[r2SCAN] monoclinic TiNb2Al9 (space group C2/m, monoclinic): unit-cell edge length a = 13.81 Å, lattice parameter b = 5.411 Å, unit cell dimension c = 5.069 Å, mass density = 4.202 g/cm³, average nearest-neighbor distance = 2.696 Å, β (conventional cell) = 96.15 °
[PBE+D3(BJ)] monoclinic WMo3S5Se3 (space group Cm, monoclinic), substitutional Cr on the Mo site (Cr_Mo) (site 1 of 3), substituted fraction x = 1/6 (remark: doubtful): unit-cell edge length a = 25.25 Å, lattice parameter b = 3.186 Å, unit cell dimension c = 5.513 Å, avg. dopant–NN distance (6 neighbors) = 2.383 Å, volume change per atom = -0.976 %
[PBE] wurtzite gallium mononitride (space group P6_3mc, hexagonal), substitutional P on the N site (P_N), substituted fraction x = 1/18: unit-cell edge length a = 3.255 Å, unit cell dimension c = 5.312 Å, avg. dopant–NN distance (4 neighbors) = 2.228 Å, volume change per atom = 3.827 %
[PBEsol] Pd3Cu (space group I4/mmm): unit-cell edge length a = 3.790 Å, unit cell dimension c = 7.708 Å
[PBEsol] monoclinic In4Ga3As7 (space group Cm, monoclinic): unit-cell edge length a = 7.233 Å, lattice parameter b = 4.174 Å, unit cell dimension c = 24.09 Å
[PBE] rhombohedral ordered Zr0.5Ti0.5N (space group R-3m, rhombohedral), substitutional O on the N site (O_N) (next to 3 Ti and 3 Zr), substituted fraction x = 1/16: unit-cell edge length a = 3.137 Å, unit cell dimension c = 30.65 Å, avg. dopant–NN distance (6 neighbors) = 2.293 Å, volume change per atom = 0.202 %
[PBEsol] rhombohedral ordered PbS0.5Se0.5 (space group R-3m, rhombohedral): unit-cell edge length a = 4.238 Å, unit cell dimension c = 20.76 Å
[PBE] mitrofanovite Pt3Te4: unit-cell edge length a = 4.045 Å, unit cell dimension c = 36.62 Å [experiment: a = 3.99, c = 35.4 Å (trigonal layered mitrofanovite, single crystal, hexagonal setting, synchrotron X-ray diffraction)]